| crystal | symmetry | system | theory | theoretical band-gap energy [eV] | measured |
|---|---|---|---|---|---|
| LiBe2(BO3)F2 | #5 | - | HSE06 | 8.07 | - |
| YAgTe2 | #113 | - | HSE06 | 1.45 | - |
| LiBO2 | P21/c | - | HSE06 | 7.73 | optical gap = 7.56 eV (vacuum-UV transmission cutoff) |
| ScO(OH) | Pmn21 | - | HSE06 | 6.32 | - |
| K2TlRhF6 | #146 | - | PBEsol | 2.02 | - |
| NiBO3 | Pmma | - | r2SCAN+rVV10 | 0.29 | - |
| Fe4ZrN5 | I-4 | no spin | r2SCAN | 0.00 | - |
| Ba2TiReO6 | Fm-3m | - | HSE06 | 1.81 | - |
| ThOs | #194 | - | r2SCAN+rVV10 | 0.00 | - |
| Li2YPt2As2 | #166 | - | r2SCAN | 0.00 | - |
| AgPS3 | #12 | - | r2SCANh | 2.27 | - |
| CoS (cobalt(II) sulfide) | #216 | - | r2SCANh | 2.17 | - |
| Gd2NiCu | #38 | - | r2SCAN | 0.00 | - |
| Ba2Hf3O8 | #119 | - | r2SCANh | 4.83 | - |
| CsTl2TaO4 | #44 | - | HSE06 | 4.04 | - |
| Lu3AuN | #221 | - | PBE | 0.00 | - |
| CsYZnSe3 | #63 | - | PBE | 2.14 | band gap = 2.41 eV ((010) face, optical) |
| TaO2Cl (tantalum dioxychloride) | #63 | - | DD-r2SCANH with spin-orbit coupling | 4.72 | - |
| Na4MnOF4 | R3m | - | r2SCAN | 1.27 | - |
| Na2CuV2F14 | #4 | - | r2SCAN+U+rVV10 | 1.14 | - |
| PbHfO3 (lead hafnate) | #62 | - | HSE06 | 3.20 | PbHfO3 (perovskite, Pbam): band gap = 3.4 eV (optical measurement) |
| CsTlPb2F6 | #146 | - | HSE06 | 4.80 | - |
| RbFeF6 | #148 | - | r2SCAN+U | 2.64 | - |
| Ag3VO4 (silver orthovanadate) | #161 | - | HSE06 | 2.36 | - |